DFT results

When the As_S defect (site 5 of 5) in Cd₆S₅Se (No. 156) (20% As-doped) is calculated with PBE+D4 (remark: doubtful), the total magnetic moment per cell is 0.168 μB and the highest spin magnetic moment among all atomic sites is 0.066 μB. When the Nᵢ[0] defect in δ-HfN (supercell of 32 atoms) is calculated with GGA-PBE, the average DOS within approximately ±0.4 eV of the Fermi level is 0.292 states/eV per atom. When a (010)-oriented film of TiSi (around 8 angstroms thick, outermost titanium swapped out for hafnium) is calculated with GGA-PBE, the average DOS within approximately ±0.2 eV of the Fermi level is 0.607 states/eV per atom. When a Tl₂TiF₆(11-20) slab (No. 164) (8.8 Å thick layer) is calculated with r2SCAN meta-GGA, the ionization energy is 8.01 eV. We ran GGA-PBEsol on In₃GaAsP₃ (No. 6) and found that its mean separation ⟨d⟩ between phosphorus and its 4 closest neighbors is 2.510 Å and its mean separation ⟨d⟩ between arsenic and its 4 closest neighbors is 2.561 Å. We ran GLLB-SC on the (11-20) surface of 2H-SiC (P63mc) (10.8 Å film, hydrogen-capped) and found that its computed minimum direct band gap is 4.527 eV. Measurements on bulk SiC (3C, F-43m) find a smallest direct gap of 6.0 eV (298 K). We ran GGA-PBE on the (101) surface of MoN (I4/mmm) (5.5 Å film) and found that its nearest-neighbor distance averaged over all atoms is 1.920 Å, its film thickness (nucleus to nucleus) is 4.393 Å and its minimum interatomic distance is 1.824 Å. When the V_Si[0] defect in YScSi₂O₇ (No. 5) (supercell of 33 atoms) is calculated with DFT-LDA (remark: doubtful), the total magnetic moment per cell is 1.999 μB and the highest spin magnetic moment among all atomic sites is 0.803 μB. We ran revPBE on the C_B defect (site 3 of 3) in NbW₃B₄ (No. 38) (substitution level 1/12) and found that its average DOS within approximately ±0.4 eV of the Fermi level is 0.381 states/eV per atom. When LiMnO₂ (No. 13) is calculated with HSE06 hybrid DFT, the computed largest Eg near the Fermi energy is 3.398 eV, the computed gap between the highest occupied and lowest unoccupied levels is 3.398 eV and the highest spin magnetic moment among all atomic sites is 3.704 μB. When LiMnO2 (Pmmn) is measured, the ordered moment is 3.69 μB (for Mn, 11 K, neutron powder diffraction). When MgTe (P63mc) is calculated with GGA-PBEsol, the lattice parameter a is 4.559 Å, the c lattice constant is 14.85 Å, the crystallographic density Dx is 3.776 g/cm3, the nearest-neighbor distance averaged over all atoms is 2.788 Å and the minimum interatomic distance is 2.786 Å. Experimentally, MgTe (wurtzite, P63mc) has a density of 3.85 g/cm³. When the Ga_Te[0] defect (site 1 of 4) in a sheet of Ga₃Te₂Se (supercell of 36 atoms) is calculated with GGA-PBEsol, the thickness between the outermost atoms is 5.501 Å, the average outward relaxation of the first-neighbor shell around the defect is 0.041 Å and the displacement d_max of the most displaced host atom is 0.301 Å. We ran GGA-PBE on a NiIr(110) slab (No. 123) (15.1 Å thick layer) and found that its average DOS within approximately ±0.2 eV of the Fermi level is 1.490 states/eV per atom. We ran HSE06@PBE on a neutral Si vacancy in GeSiO4 (Pc) (24-atom cell) and found that its computed gap between the highest occupied and lowest unoccupied levels is 2.606 eV, its total magnetic moment per cell is 4 μB and its highest spin magnetic moment among all atomic sites is 0.591 μB. When a PdPTe(010) slab (No. 8) (3.6 Å thick layer) is calculated with DFT-LDA, the nearest-neighbor distance averaged over all atoms is 2.306 Å, the film thickness (nucleus to nucleus) is 3.051 Å and the minimum interatomic distance is 2.242 Å. When the V_S[0] defect (next to 3 Pt) in SnPtS₂Se₂ (No. 156) (24-atom cell, μi = μi(pure element)) is calculated with PBE+D3(BJ), the ΔEf is 2.17 eV. When the Sc_Ti defect in Ti₂CGe MAX phase (No. 194) (substitution level 1/16) is calculated with PET-OMat-S (machine-learned potential), the substitution energy is 0.39 eV. When LiMgH₃ (No. 161) is calculated with GGA-PBE, the lattice parameter a is 4.957 Å and the c lattice constant is 13.32 Å. We ran PET-MAD-S 1.6 (machine-learned potential) on the (010) surface of Al4P3As (Cm) (7.9 Å film) and found that its specific surface energy is 0.94 J m-2. When the Al_Ge defect in rhombohedral CsGeBr₃ (substitution level 1/7) is calculated with DFT-LDA (remark: doubtful: it includes the strain energy of another functional's geometry), the substitution energy is -0.70 eV. We ran GGA-PBE on ScInAl₂O₆ (No. 146) and found that its conduction-band effective mass is 0.40 m0. When Fe₂SbAsS₂ (No. 2) is calculated with GGA-PBEsol (remark: doubtful), the harmonic mean of the directional hole effective masses is 1.369 m0. When a Ta₂WSi₆(001) slab (No. 21) (19.7 Å thick layer) is calculated with PET-OMAD-S (machine-learned potential), the specific surface energy is 2.15 J m-2. We ran r2SCAN meta-GGA on a neutral Bi vacancy in Bi2O2Se (I4/mmm) (25-atom cell) (remark: doubtful) and found that its total magnetic moment per cell is 3 μB and its highest spin magnetic moment among all atomic sites is 0.330 μB. When the S_N defect (next to 3 Ga and 3 Sc) in Sc₃GaN₄ (No. 166) (25% S-doped) is calculated with GGA-PBE, the lattice parameter a is 3.244 Å, the c lattice constant is 33.11 Å, the ⟨d⟩ from the doped site to its 6 NNs is 2.582 Å and the ΔV/V (per-atom volumes) is 13.41 %. We ran PBEsol+D3(BJ) on KInTe₂ (No. 140) and found that its ΔEf is -0.68 eV/atom. We ran GGA-PBE on a ZrTiSi₂(010) slab (No. 26) (5.1 Å thick layer) and found that its WF is 3.91 eV. When AlH3 (R-3c) is calculated with GGA-PBE, the lattice parameter a is 4.475 Å, the c lattice constant is 11.83 Å, the crystallographic density Dx is 1.457 g/cm3, the nearest-neighbor distance averaged over all atoms is 1.723 Å and the minimum interatomic distance is 1.723 Å. When it is measured, a = 4.449, c = 11.804 Å (powder) and the density is 1.42 g/cm³. When a neutral Ag vacancy in Li2AgSn (F-43m) (32-atom cell, from the pure elements) is calculated with revPBE, the ΔEf is 1.07 eV. When Bi substituting for Ge (next to 4 Ge) in Ge2Si (I-4m2) (1 in 20) is calculated with GGA-PBEsol, the substitution energy is 1.29 eV. When Na₄Li₂CdBr₈ (No. 139) is calculated with GGA-PBEsol, the crystallographic density Dx is 3.687 g/cm3, the nearest-neighbor distance averaged over all atoms is 2.835 Å, the lattice parameter a is 8.172 Å, the c lattice constant is 11.57 Å, the mean separation ⟨d⟩ between sodium and its 6 closest neighbors is 2.892 Å and the mean separation ⟨d⟩ between lithium and its 6 closest neighbors is 2.891 Å. We ran PET-OMat-S (machine-learned potential) on a SnGe₂Te₃(010) slab (No. 8) (6.5 Å thick layer) and found that its specific surface energy is 0.34 J m-2.